Calculated properties

When unstrained AgBiS2 (alloy, Fm-3m) is measured, the band gap is 0.79 eV (photothermal deflection spectroscopy). rhombohedral AgBiS2 (silver bismuth sulphide) [R-3m] (+3.6% uniaxial strain along [11-20], other dimensions held) was studied in HSE06@PBE, where its computed E_gap equals 0.9 eV.

gray As [R-3m] was studied in PBEsol, where its highest Gamma-point phonon wavenumber of the calculated cell equals 234.0 cm-1.

In experiments on unstrained GaP (F-43m), the hole mass is 0.67 m_e (300 K). GaP (gallium monophosphide) (+2% uniaxial strain along [110], other dimensions held) was studied in r2SCAN, where its hole conductivity effective mass (directional harmonic mean) equals 0.230 m_e, its E_strain equals 3.930 meV atom⁻¹ and its stress along the uniaxial loading direction (positive for tension) equals 3.316 GPa.

fluorite-type scandium(II) hydride was studied in PBEsol, where its computed E_gap equals 0.0 eV.

Within rev-vdW-DF2, trigonal ordered Sn0.125Si0.875 [P3m1] (-1% biaxial strain in the (0001) plane) is found to have a DOS near E_F (about ±0.2 eV) of 0.099 states/eV per atom.

rhombohedral ordered PbHf0.5Zr0.5O3 [R3m] (+0.5% uniaxial strain along [11-20]) was studied in MACE-MPA-0 (machine-learned potential), where its E_strain equals 0.212 meV atom⁻¹ and its stress along the uniaxial loading direction (positive for tension) equals 0.890 GPa.

Within PET-OMat-S (machine-learned potential), tetragonal TiNiCuAl [P4mm] is found to have a formation energy from the elements of -0.4 eV per atom.

Within PBE+D3, a free-standing 2D crystal of CdSnS3 is found to have a computed E_gap of 0.0 eV.

Within PBEsol+U, olivine lithium manganese(II) phosphate (remark: not the ground state) is found to have an electron effective mass m* of 0.47 m_e.

rhombohedral Ga2PCl [R-3m] was studied in PBE, where its DOS near E_F (about ±0.2 eV) equals 0.337 states/eV per atom.

In the lab, InP (F-43m) shows a highest zone-centre phonon of 305 cm⁻¹ (zinc blende, single crystal, 300 K, Raman scattering). InP (indium monophosphide) was studied in PBEsol (remark: without LO-TO splitting), where its ω_max(Γ) equals 296 cm-1.

Within r2SCAN, monoclinic ordered Ga0.125Al0.875P [Pm] is found to have a mean atomic volume of 21 Å³/atom.